{"formula": "CdBe4S4Te", "sg": "R3m", "xc": "PET-OMat-S (machine-learned potential)", "isotropic shear modulus μ (Hill approximation) [GPa]": 28.89, "VRH-averaged elastic modulus E [GPa]": 74.32, "elastic tensor component C11 [GPa]": 133.1, "elastic tensor component C12 [GPa]": 54.12, "elastic tensor component C13 [GPa]": 12.52, "elastic tensor component C33 [GPa]": 109.4}
{"formula": "ScCu2InO4", "sg": "C2/m", "xc": "GGA-PBEsol", "lowest zone-centre optic mode frequency (negative when imaginary) [1/cm]": 65.21}
{"formula": "CdS2Zn", "sg": "P-4m2", "case": "+1.5% isotropic strain within the (001) plane", "xc": "GGA-PBEsol", "cell volume per atom [A^3/atom]": 22.1}
{"formula": "MoNbW2", "sg": "P2/m", "xc": "AM05", "cell volume per atom [A^3/atom]": 15.9}
{"formula": "BiNa2NbO6", "sg": "R-3", "xc": "MACE-MPA-0 (machine-learned potential)", "remark": "without LO-TO splitting", "highest optical phonon frequency at Γ [1/cm]": 761}
{"formula": "STeW", "sg": "R3m", "case": "R3m atomic arrangement with 40% mixed pairs", "xc": "PBE+D3(BJ)", "a-axis length [Å]": 3.327, "c-axis length [Å]": 19.31, "ρ [g cm⁻³]": 9.244, "average nearest-neighbor distance [Å]": 2.523}
{"formula": "CoGeNi3Si3", "sg": "Pm", "case": "at a pressure of 3 GPa", "xc": "GGA-PBEsol", "a-axis length [Å]": 5.175, "lattice constant b [Å]": 3.238, "c-axis length [Å]": 5.653, "ρ [g cm⁻³]": 6.870, "average nearest-neighbor distance [Å]": 2.263, "shortest bond length from Ge to its first coordination sphere [Å]": 2.301}
{"formula": "Ca4Se3Te", "sg": "Cm", "xc": "PBEsol+D3(BJ)", "calculated min. direct gap [eV]": 2.512}
{"formula": "ZrI4 (zirconium tetraiodide)", "sg": "P-43m", "case": "+2% equibiaxial strain in (001), other strain components zero", "xc": "rev-vdW-DF2", "strain energy [meV atom⁻¹]": 1.541, "mean in-plane stress (negative in compression) [GPa]": 0.260}
{"formula": "Ga2O7Si2", "sg": "C2/c", "xc": "revPBE", "remark": "doubtful: it includes the strain energy of another functional's geometry", "ΔHf [eV per atom]": -2.17}
{"formula": "CdO6Sn2Zn", "sg": "R3", "xc": "PBE+D3", "electron effective mass [m0]": 0.15}
{"formula": "GeSnTe2", "sg": "P4/mmm", "xc": "LDA", "bulk modulus B [GPa]": 55}
{"formula": "wurtzite zinc telluride", "sg": "P6_3mc", "xc": "GGA-PBEsol", "ρ [g cm⁻³]": 5.722, "average nearest-neighbor distance [Å]": 2.629, "a-axis length [Å]": 4.285, "c-axis length [Å]": 7.045, "mean Zn-site bond distance (CN = 4) [Å]": 2.630, "measured": "a = 4.31, c = 7.09 Å (hexagonal high-temperature form, high-temperature form, above 430 C); ZnTe (sphalerite, F-43m): density 5645 kg/m³"}
{"formula": "ZrHfSi2", "sg": "Pmmn", "xc": "PET-OMAD-S (machine-learned potential)", "cell volume per atom [A^3/atom]": 17.5}
{"formula": "AlAs4In3", "sg": "R3m", "case": "-2.4% isotropic strain within the (0001) plane", "xc": "PBE+D3(BJ)", "strain energy [meV atom⁻¹]": 12.12, "mean in-plane stress (negative in compression) [GPa]": -3.076}
{"formula": "LiNaSc2Se4", "sg": "P4/mmm", "xc": "GGA-PBE", "ρ [g cm⁻³]": 4.279, "average nearest-neighbor distance [Å]": 2.691, "a-axis length [Å]": 5.606, "c-axis length [Å]": 5.381, "mean Se-site bond distance (CN = 6) [Å]": 2.765}
{"formula": "RbNaO", "sg": "P4/nmm", "case": "at 6 GPa", "xc": "GGA-PBEsol", "relative change in volume ΔV/V0 [%]": -18.89}
{"formula": "Zn2SSe", "sg": "P-4m2", "xc": "HSEsol", "calculated electronic band gap [eV]": 2.49}
{"formula": "O8Ti3Zr", "sg": "P-4m2", "case": "-2.4% isotropic strain within the (110) plane", "xc": "r²SCAN", "electron effective mass [m0]": 0.70}
{"formula": "C2NbTa", "sg": "P4/mmm", "xc": "GGA-PBE", "lowest zone-centre optic mode frequency (negative when imaginary) [1/cm]": 178.3}
{"formula": "C2SiTi", "sg": "P3m1", "case": "-1% isotropic strain within the (0001) plane", "xc": "PET-OMat-S (machine-learned potential)", "cell volume per atom [A^3/atom]": 11.8}
{"formula": "Cd3Hg3Mg2S8", "sg": "P222", "xc": "r²SCAN", "hole effective mass (harmonic mean over directions) [m0]": 0.367}
{"formula": "fluorite CdF2", "sg": "Fm-3m", "case": "-1.5% uniaxial strain along [110]", "xc": "vdW-DF-C09", "cell volume per atom [A^3/atom]": 13.2, "measured": "unstrained CdF2 (Fm-3m): volume 13.03 Å³/atom (diffraction)"}
{"formula": "Au2GeS4Zn", "sg": "I-42m", "xc": "GGA-PBEsol", "cell volume per atom [A^3/atom]": 20.7}
{"formula": "C6Si5Sn", "sg": "P3m1", "xc": "MACE-MPA-0 (machine-learned potential)", "remark": "without LO-TO splitting", "highest optical phonon frequency at Γ [1/cm]": 838}
{"formula": "ZrHf2S4Se2", "sg": "P3m1", "case": "-0.5% biaxial strain in the (0001) plane", "xc": "PBE+D3(BJ)", "strain perpendicular to the (0001) plane [%]": 0.199}
{"formula": "Co6Ge3Si3Zr", "sg": "P-6m2", "case": "[1-100] axis strained uniaxially by -0.8%", "xc": "LAK", "electronic density of states near the Fermi level (within about 0.4 eV) [states/eV per atom]": 0.505}
{"formula": "AgGeLi2", "sg": "R-3m", "case": "at a pressure of 6 GPa", "xc": "GGA-PBE", "a-axis length [Å]": 4.344, "c-axis length [Å]": 41.73, "ρ [g cm⁻³]": 5.679, "average nearest-neighbor distance [Å]": 2.567, "shortest bond length from Li to its first coordination sphere [Å]": 2.555, "d_max from Li to its first coordination shell [Å]": 3.167, "measured": "AgGeLi2 (R-3m) at ambient pressure: a = 4.442, c = 42.71 Å (150 K, diffraction)"}
{"formula": "Ba2HgO6Te", "sg": "Fm-3m", "xc": "PET-OMat-S (machine-learned potential)", "cell volume per atom [A^3/atom]": 15.8}
{"formula": "Ge2O6TiZr", "sg": "Pmm2", "xc": "GGA-PBE", "remark": "doubtful", "hole effective mass (harmonic mean over directions) [m0]": 0.733}
{"formula": "La2LuO6Y", "sg": "P3m1", "case": "-0.75% isotropic strain within the (0001) plane", "xc": "GGA-PBEsol", "electron effective mass [m0]": 1.06}
{"formula": "Co3GeSi2Ti3", "sg": "P-62m", "xc": "r²SCAN", "cell volume per atom [A^3/atom]": 13.0}